Computed values

| compound | space group | system | lab value | functional | remark | WF [eV] |
|---|---|---|---|---|---|---|
| tetragonal AgCa2Y (110) surface | P4mm, no. 99 | thickness t = 7.7 Å | - | MGGAC | - | 2.96 |
| tetragonal Al5Ni4Ti (110) surface | P4/mmm, no. 123 | thickness t = 6.0 Å | - | HSE12s | - | 4.57 |
| tetragonal C4HfZr4 (001) surface | I4/m, no. 87 | thickness t = 9.3 Å | - | DFT-PBEsol | - | 3.70 |
| Mn6MoTi5 | - | (001)-oriented slab, ~12 Å thick ({110} of the parent cubic lattice), outermost Ti replaced by Hf | - | DFT-PBEsol | - | 4.34 |
| monoclinic C2N3Ti3Zr2 (100) surface | C2/m, no. 12 | thickness t = 4.5 Å | - | vdW-DF-cx | - | 3.66 |
| rhombohedral BaCu (11-20) surface | R-3m, no. 166 | thickness t = 4.4 Å | BaCu (P63/mmc): work function 2.5 eV | DFT-r2SCAN | - | 2.45 |
| tetragonal Cr3Pd2 (110) surface | I4/mmm, no. 139 | thickness t = 7.8 Å | - | DFT (LDA) | doubtful: the cells may be in different spin or electronic states, so their differences needn't come from the stated change | 5.11 |
| Y2CuAl3 | Cm | (010) surface, 4.4 Å film | - | DFT-PBEsol | - | 4.03 |
| tetragonal Ni4Pd3Pt (100) surface | I4/mmm, no. 139 | thickness t = 9.4 Å | - | DFT-PBEsol | - | 5.17 |
| monoclinic Ag2STe2 (010) surface | C2/m, no. 12 | thickness t = 8.5 Å | - | DFT-PBEsol | - | 4.99 |
| monoclinic Mo7W5 (100) surface | C2/m, no. 12 | thickness t = 6.7 Å | - | DFT-PBEsol | - | 4.88 |
| IrNbTiV | - | (110)-oriented slab, ~13 Å thick, outermost Ir replaced by Co | - | DFT-PBEsol | - | 4.37 |
| tetragonal AuPd3Zn4 (110) surface | P4/mmm, no. 123 | thickness t = 10.2 Å | - | DFT-PBEsol | - | 4.70 |
| triclinic Au2Bi2Ge (010) surface | P-1, no. 2 | thickness t = 18.0 Å | - | DFT-r2SCAN | - | 4.15 |
| rhombohedral FeNi6 (10-11) surface | R-3, no. 148 | thickness t = 12.3 Å | - | GAM | - | 4.26 |
| trigonal ordered Ba0.5Ca0.5AgZn (11-20) surface | P-3m1, no. 164 | thickness t = 4.7 Å | - | DFT-r2SCAN | - | 3.16 |
| orthorhombic Al2BaPt (001) surface | Cmcm, no. 63 | thickness t = 3.7 Å | - | HSE12s | - | 3.12 |
| FTi | - | Cl substituting for F (Cl_F) in a sheet, site fraction 1/18 | - | DFT-r2SCAN | - | 4.09 |
| orthorhombic CoFeSi (010) surface | Pnma, no. 62 | thickness t = 5.6 Å | - | DFT-PBEsol | - | 4.95 |
| BaIr2Sn2 | - | (010)-oriented slab, thickness t ≈ 12 Å (ordered-cell indices), Pb substitution at the outermost Sn sites | - | DFT (LDA) | - | 3.98 |
| hexagonal As2In2Mg (10-10) surface | P63/mmc, no. 194 | thickness t = 10.5 Å | - | DFT-PBEsol | - | 4.81 |
| trigonal ordered Ga0.5Al0.5As (11-20) surface | P-3m1, no. 164 | thickness t = 11.2 Å | - | DFT-r2SCAN | - | 5.62 |
| ε-NTi2 (110) surface | P42/mnm, no. 136 | thickness t = 3.5 Å | - | BEEF-vdW | - | 3.83 |
| cubic AlNbNiRu (110) surface | F-43m, no. 216 | thickness t = 4.3 Å | - | DFT-HSE06 | - | 4.21 |